crystal & symmetry & system & experiment & functional & remark & volume per atom [Å3/atom] \\
\hline
Pd5In & P4/mmm & - & - & PET-OMAD-S (machine-learned potential) & - & 15.4 \\
Ca3SrTa2O9 & P63/m & - & - & MACE-MPA-0 (machine-learned potential) & - & 15.2 \\
intermetallic CaInPd$_2$ & P4/mmm & - & - & PET-OMAD-S (machine-learned potential) & - & 18.4 \\
ZrTi$_2$Se$_6$ (zirconium titanium selenide) & R-3 & biaxially strained by +4.5% in the (0001) plane & - & GFN1-xTB (tight binding) & doubtful: it relaxed to a cell whose proportions differ from the given one's by over 8% & 21.9 \\
intermetallic Y$_3$Au$_2$In & P4/mmm & biaxially strained by -2% in the (100) plane & - & DFT-r2SCAN & - & 23.9 \\
SrSiSn3 & Fmm2 & - & - & rev-vdW-DF2 & - & 29.4 \\
intermetallic Ru$_2$Ni$_3$Ag & P4/mmm & - & - & MACE-MPA-0 (machine-learned potential) & - & 13.1 \\
SrCaNI & P-3m1 & - & - & DFT-r2SCAN & - & 24.8 \\
Ruddlesden-Popper Ba2SnO4 & I4/mmm & - & volume = 16.17 Å³/atom (diffraction) & DFT-PBEsol & - & 16.2 \\
SrIr$_2$O$_6$ (strontium iridium oxide) & P-31m & - & - & DFT-PBEsol & doubtful & 13.9 \\
InAlB$_2$N$_4$ & Pm & -0.75% uniaxial deformation along [001] & - & DFT-PBEsol & - & 8.9 \\
Ag$_2$ZnSiS$_4$ & I-4 & - & - & DFT-r2SCAN & - & 20.8 \\
GaBNP & Pmc2$_1$ & - & - & r2SCAN+SOC & - & 11.8 \\
Cd2SSe & R3m & -3% biaxial strain in the (0001) plane & - & MS1 & - & 26.5 \\
PbMnF$_6$ (lead manganese fluoride) & R-3 & - & - & DFT-HSE06 & - & 17.3 \\
Ga$_2$SSe$_2$ & Cm & - & - & SevenNet-0 (machine-learned potential) & - & 24.9 \\
intermetallic Cu$_3$NiAl$_8$ & Pm-3m & - & - & r2SCAN+rVV10 & - & 15.4 \\
ScCuSi (scandium copper silicide) & P-62m & - & - & DFT-r2SCAN & - & 15.4 \\
Sr$_2$AuBiO$_6$ (strontium gold bismuth oxide) & C2/m & biaxially strained by -0.8% in the (010) plane & - & DFT-PBEsol & - & 14.9 \\
intermetallic Cr$_6$MnCoSn$_4$ & I4mm & - & - & N12 & doubtful & 13.9 \\
AgGaTe2 & I-42d & - & volume = 29.51 Å³/atom (diffraction) & PET-OMAD-S+D3(BJ) (machine-learned potential) & - & 28.9 \\
KRbMg$_3$GeP$_4$ & P2 & - & - & DFT (LDA) & - & 23.9 \\
CaZnAsN & P4/nmm & - & - & r2SCAN+SOC & - & 17.2 \\
SrSiF6 & Fm-3m & - & - & DFT-PBEsol & - & 17.2 \\